{"compound": "Y-Ru-In compound Y12Ru3In2", "space_group": "I4/mmm", "method": "r2SCAN", "electronic density of states at the Fermi level N(EF) [per eV per atom]": 0.78}
{"compound": "silver platinum iridium oxide AgPtIrO6", "space_group": "P-31c", "method": "r2SCAN", "per-atom electron population of the occupied O(2p) states": 4.8, "occupied O 2p band center relative to the Fermi level [eV]": -4.15}
{"compound": "cobalt indium protactinium sulfide CoInPaS3", "space_group": "Cmcm", "method": "r2SCAN", "cobalt electric field gradient (Vzz) [×10²¹ V/m²]": 6.14, "quadrupole asymmetry parameter for cobalt": 0.52, "magnitude of the Co quadrupole coupling constant [MHz]": 62.3, "highest Co NQR frequency [MHz]": 13.0, "indium electric field gradient (Vzz) [×10²¹ V/m²]": 1.64, "quadrupole asymmetry parameter for indium": 0.40}
{"compound": "Ba2Si3O8", "space_group": "P21/c", "expt.": "refractive index 1.625 (powder, at 589 nm, middle principal value, immersion)", "method": "r²SCAN shifted to the HSE06 gap", "static refractive index n(0)": 1.62, "optical dielectric constant": 2.63, "index of refraction n for 589 nm light": 1.64, "Δn (long-wavelength limit)": 0.023, "optical birefringence at 589 nm": 0.023, "Abbe number Vd": 67}
{"compound": "C7H8N4S", "space_group": "P21", "expt.": "volume 10.49 Å³/atom (296 K, diffraction)", "method": "r²SCAN+rVV10", "atomic volume [Å³/atom]": 10}
{"compound": "AlNS2Cl6", "space_group": "P21/m", "method": "r²SCAN+rVV10", "conduction-band effective mass [m_0]": 6.10}
{"compound": "K2Mn3V2O8(OH)2", "space_group": "C2/m", "method": "r²SCAN+U", "highest spin moment in any atom-centred sphere [Bohr magnetons]": 4.18}
{"compound": "KMnScF6", "space_group": "P-31c", "method": "r²SCAN+U", "energy above the convex hull [meV/atom]": 37, "ρ [g/cm3]": 2.81}
{"compound": "YMg4Pt15", "space_group": "P4/mmm", "method": "r2SCAN", "C_abs/V of a small sphere in water (400–700 nm) [μm²/μm³]": 12, "C_abs/V of a small sphere in water (700–1350 nm) [μm²/μm³]": 4.7}
{"compound": "barium copper arsenide BaCu2As2", "space_group": "I4/mmm", "method": "r2SCAN", "average Ba Bader charge [e]": 1.32, "average Cu Bader charge [e]": 0.17, "average As Bader charge [e]": -0.83}
{"compound": "KAcSeS", "space_group": "R3m", "method": "r²SCAN+rVV10 shifted to the HSE06 gap", "photon energy at which the direct absorption coefficient reaches 1 μm⁻¹ [eV]": 3.68, "calculated E_onset − Eg [eV]": 0.24, "photon energy at which the direct absorption coefficient reaches 10 μm⁻¹ [eV]": 3.83, "direct-transition absorption coefficient α(589 nm) [per μm]": 0.00, "limiting efficiency of a 0.5-micrometre-thick solar cell based on the direct absorption spectrum [%]": 0.6}
{"compound": "dysprosium platinum fluoride DyPtF7", "space_group": "P21/c", "method": "r2SCAN", "elastic modulus c11 [GPa]": 106, "elastic modulus c12 [GPa]": 30.9, "elastic modulus c13 [GPa]": 51.7, "elastic modulus c22 [GPa]": 72.6, "elastic modulus c23 [GPa]": 49.4, "elastic modulus c33 [GPa]": 109}